Simulation summary

zinc oxide (ZnO) (R3m) (under uniaxial strain of +4.5% in the [0001] direction) was studied in HSE06, where its calculated smallest direct gap equals 2.311 eV. Experimentally, unstrained ZnO (P63mc) has a band gap of 3.25 eV (direct).
Within r2SCAN+D3(BJ), Sn₂PtS₄Se₂ (C2/m) (+1% biaxial strain parallel to (100)) is found to have an energy relative to the unstrained cell of 0.938 meV/atom and a mean in-plane stress, positive in tension of 0.648 GPa.
cubic perovskite lanthanum ferrite was studied in rVV10+U, where its magnetic moment equals 0.99 μB per atom. Experimentally, LaFeO3 (orthorhombic perovskite, Pnma) has a saturation moment per atom of 0.0088 μB (single crystal, in a saturating field, weak ferromagnetic moment of canted antiferromagnet, bulk).
Within MACE-MPA-0 (machine-learned potential), MgTlO₆Br (P312) is found to have a bulk modulus of 109 GPa.
AgCoB (P4/nmm) was studied in PET-OMat-S (machine-learned potential), where its volume equals 11.5 Å³ per atom.
PbSi₄C (Imm2) (-3.6% strain along the [010] axis, no transverse cell relaxation) was studied in PET-OMat-S (machine-learned potential) (remark: without LO-TO splitting), where its highest zone-center phonon equals 586 cm⁻¹.
NiCu₃Ag (Cm) was studied in PBEsol, where its bulk modulus equals 166 GPa.
Within PBEsol+D3(BJ), LiIn₂SbTe₂ (I-4m2) ((110) plane strained biaxially by +1.5%, remaining dimensions unchanged) is found to have an energy relative to the unstrained cell of 2.525 meV/atom and a mean in-plane stress, positive in tension of 1.047 GPa.
cobalt hexafluorozirconate (CoZrF₆) (R-3) (P = 3 GPa) was studied in SCAN+rVV10, where its largest spin moment on one atom equals 2.770 μB.
Sc5FeSe6 (P-31m) was studied in PBEsol (remark: not the ground state), where its elastic constant C13 equals 80.34 GPa, its elastic constant C33 equals 151.2 GPa, its elastic constant C44 equals 74.14 GPa, its largest spin moment on one atom equals 2.602 μB, its Poisson's ratio (Hill average) equals 0.280 and its longitudinal speed of sound in a polycrystal equals 5.232 km/s.
ordered In₀.₂Ga₀.₆Al₀.₂P (Imm2) was studied in TASK, where its calculated band gap equals 2.23 eV.
diiron phosphide (Fe₂P) (I4/mcm) was studied in HSE06, where its magnetic moment equals 1.93 μB per atom. When Fe2P (P-62m) is measured, the saturation moment per atom is 0.98 μB (single crystal, 4.2 K, magnetization along the principal axes).